First-principles data

Q: What does PW91 give for alpha-manganese arsenide [P63/mmc]?
A: The theoretical VBM–CBM gap is 0.0 eV.
Experimentally, MnAs (P63/mmc) has a band gap of 0 eV (a metal, no gap).